First-principles data

KZnF3 (Pm-3m, No. 221), on the lattice of KCdF3 | r²SCAN | average nearest-neighbor distance 2.374 Å | average Zn-site bond length (6 nearest neighbors) 2.193 Å
ZnGa2S4, sheet | HSE06 | computed minimum direct band gap 2.580 eV
TaWMoP3 (P-6m2, No. 187), P-6m2 order with 14% unlike pairs | SevenNet-l3i5 (machine-learned potential) | arithmetic mean of the Voigt and Reuss shear moduli 96.91 GPa | E_Hill 256.0 GPa | largest normal-mode wavenumber at the simulation cell's Brillouin-zone center 434.9 cm-1 | ΔE relative to the P3m1 configuration 2.728 meV atom⁻¹
Nb2CAl MAX phase (P63/mmc) | r²SCAN | atomic volume 14.6 Å3/atom
Cd3Hg3SSe5 (P3m1, No. 156) | Stillinger-Weber (force field) | stiffness matrix element C44 23.00 GPa | νH 0.295 | longitudinal wave speed cL in a polycrystal 3.579 km/s | vt (polycrystal) 1.928 km/s | Debye temperature derived from elastic moduli 212.5 K
zinc-blende CdSe (F-43m), on the lattice of HgSe | PBE0 | computed band gap 2.07 eV [expt.: unstrained CdSe (sphalerite, F-43m): band gap = 1.7 eV (300 K, direct)]
Ca8ZnCdO10 (R-3m, No. 166) | MACE-MPA-0 (machine-learned potential) | lowest ω_opt(Γ) (< 0 if imaginary) 43.11 cm-1
Pt3Cu (Pmmm, No. 47), -1.2% uniaxial strain along [001] | GGA-PBE (remark: doubtful) | average Poisson strain 0.416 %
half-Heusler ZrCoBi, +0.75% uniaxial strain along [110] | GGA-PBEsol | atomic volume 19.3 Å3/atom
CaMgCo2Al8 (Cmmm, No. 65), +2% biaxial strain in the (001) plane, other dimensions held | r²SCAN | mean density of states in a window of roughly ±0.4 eV centred on EF 0.264 states/eV per atom
TiWSi4 (Amm2, No. 38) | LAK (remark: doubtful: it includes the strain energy of another functional's geometry) | ΔEf -0.05 eV per atom
Mg3ZnO4 (R-3m, No. 166) | LDA (VWN) | computed minimum direct band gap 3.338 eV
NaLiNb2Se6 (R3) | GGA-PBE (remark: doubtful) | average electronic part of the relative permittivity 18.91 | static refractive index n(0) averaged over directions 4.348
Li3NbS4 (P-43m, No. 215) | r²SCAN | bulk modulus B0 12 GPa
WS2 (P63/mmc, No. 194), +4.5% biaxial strain in the (0001) plane, other dimensions held | LDA | computed minimum direct band gap 1.314 eV [expt.: unstrained WS2 (P63/mmc): smallest direct gap = 1.97 eV (spectroscopic ellipsometry)]
InGa5Al2S8 (P3m1, No. 156) | PET-OMAD-S+D3(BJ) (machine-learned potential) | arithmetic mean of the Voigt and Reuss shear moduli 23.21 GPa | E_Hill 58.70 GPa | stiffness matrix element C11 106.4 GPa | stiffness matrix element C12 35.53 GPa | stiffness matrix element C13 16.01 GPa | stiffness matrix element C33 53.74 GPa